Crystal	Space group	Case	Theory	Remark	Result	measured
Al1 Lu3 N1	Pm-3m	-	OFR2	-	volume 19 Å³ per atom	-
cubic InN	-	-	MS0	-	volume 16 Å³ per atom	InN (P63mc): volume = 15.39 Å³/atom (diffraction)
Rh2 Ta1	Cmcm	-3.6% biaxial strain in the (010) plane	DFT-LDA	-	density of states within about 0.2 eV of the Fermi level 0.679 states/eV per atom; energy relative to the unstrained cell 51.63 meV/atom; mean in-plane stress, positive in tension -16.12 GPa	-
Al1 La1 Zn1	C2/m	-	DFT (r2SCAN)	-	mean distance from the Zn site to its 7 nearest neighbours 2.806 Å	-
O6 Pd2 Pt1 Re1	Cmmm	-	DFT (r2SCAN)	doubtful: two programs disagree under PBEsol	lattice constant b 10.34 Å; mean distance from the Re site to its 4 nearest neighbours 1.986 Å	-
Al2 Bi3 In3 P2	R3m	-	optB88-vdW	-	volume 32 Å³ per atom	-
CaRhNiSi2	I-4m2	+2.4% uniaxial strain along [110], other dimensions held	SevenNet-l3i5 (machine-learned potential)	-	energy relative to the unstrained cell 4.574 meV/atom; uniaxial stress, positive in tension 3.570 GPa	-
Al1 Cu1 Se2	P4<sub>2</sub>/m	-	hybrid DFT (HSE06)	-	calculated smallest direct gap 4.101 eV	Al1 Cu1 Se2 (I-42d): band gap = 2.67 eV (direct)
N3 Y2 Zr1	P-3m1	-	DFT (r2SCAN)	-	lattice constant a 3.367 Å; lattice constant c 8.319 Å; density 6.325 g/cm³; mean distance to the nearest neighbour 2.358 Å; shortest distance from Y to its first shell of neighbours 2.401 Å; longest distance from Y to its first shell of neighbours 2.450 Å	-
ordered ZrPtGe<sub>0.5</sub>Sn<sub>0.5</sub>	R3m	-	MGGAC	-	mean electron effective mass 0.86 electron masses	-
Mo1 N2 Zr1	P312	-	hybrid DFT (HSE06)	-	formation energy -0.9 eV per atom	-
ReO3-type WO<sub>3</sub>	-	+4.5% shear strain between [001] and [110]	DFT-LDA	without LO-TO splitting	highest zone-center phonon frequency 633 cm⁻¹	-
Rb2CdO2	I4/mmm	-	DFT (PBEsol)	-	bulk modulus 28 GPa	-
HfTi2GeO8	P2/m	-	DFT (PBEsol)	-	calculated band gap 1.7 eV	-
Nb3C2	P4/mbm	-	r²SCAN+SOC	-	calculated band gap 0.0 eV	-
Br1 Cl3 Cu2 K1 Tl1	P1	-	hybrid DFT (HSE06)	-	calculated band gap 4.0 eV	-